Simulation summary

Q: What does PBE+D3(BJ) give for the ordered AgI0.5Br0.5 (100) surface (#129) (thickness t = 8.6 Å)?
A: The ionization potential (IP) is 5.75 eV.

Task: estimate the GGA-PBE result for a (010) slab of CaF2 (thickness ≈ 7 Å, Br substituted for the outermost F).
Answer: ionization potential (IP) 7.65 eV

Task: estimate the HSEsol result for the (11-20) surface of GeSi2 (P3m1) (5.9 Å film, hydrogen-capped).
Answer: ionization potential (IP) 5.26 eV

Task: estimate the GGA-PBE result for a two-dimensional (2D) nanosheet of ZrSSe (#186) (1L) (remark: doubtful).
Answer: ionization potential (IP) 6.46 eV

Task: estimate the PBEsol+D3(BJ) result for a two-dimensional (2D) nanosheet of SbPO4 (#11) (layer count 2).
Answer: ionization potential (IP) 6.21 eV

Task: estimate the HSE06@PBE result for the (110) surface of Li2SiO3 (Cmc21) (13.7 Å film).
Answer: ionization potential (IP) 8.15 eV

Task: estimate the PBE+D3(BJ) result for a two-dimensional (2D) nanosheet of ordered W0.5Mo0.5S2 (#8) (1L).
Answer: ionization potential (IP) 5.81 eV

Task: estimate the WC result for the ordered ZnS0.5Se0.5 (11-20) surface (#160) (thickness t = 5.9 Å).
Answer: ionization potential (IP) 5.91 eV

Experimentally, the (110) surface of TiO2 (P42/mnm) has an ionisation energy of 8.2 eV ((110) face).
Task: estimate the GGA-PBEsol result for the (110) surface of rutile TiO2 (P42/mnm) (9.7 Å film).
Answer: ionization potential (IP) 7.44 eV

Q: What does HSE06@PBE give for the (001) surface of Ge (Cmcm) (19.8 Å film, hydrogen-capped) (remark: doubtful: the step to a band edge, which was taken from another method's bands, may not hold here)?
A: The ionization potential (IP) is 4.47 eV.

Task: estimate the AM05 result for the ordered Mg0.5Zn0.5O (100) surface (#12) (thickness t = 12.9 Å).
Answer: ionization potential (IP) 4.95 eV

Q: What does r2SCAN+D3(BJ)-ATM give for a (001) slab of ZrSiO4 (roughly 13 angstroms thick)?
A: The ionization potential (IP) is 7.74 eV.

Task: estimate the revTPSS result for the vacancy-ordered double perovskite Cs2SnCl6 (111) surface (#225) (thickness t = 6.2 Å).
Answer: ionization potential (IP) 6.88 eV

Q: What does r²SCAN give for the CdHgZnTe3 (100) surface (#44) (thickness t = 6.7 Å)?
A: The ionization potential (IP) is 5.27 eV.

Q: What does PBE+D3(BJ) give for a two-dimensional (2D) nanosheet of BiTeI (at an in-plane biaxial strain of +0.75%) (remark: doubtful)?
A: The ionization potential (IP) is 5.73 eV.

Q: What does r²SCAN give for the ordered InAs0.5Sb0.5 (11-20) surface (#160) (thickness t = 11.2 Å)?
A: The ionization potential (IP) is 4.89 eV.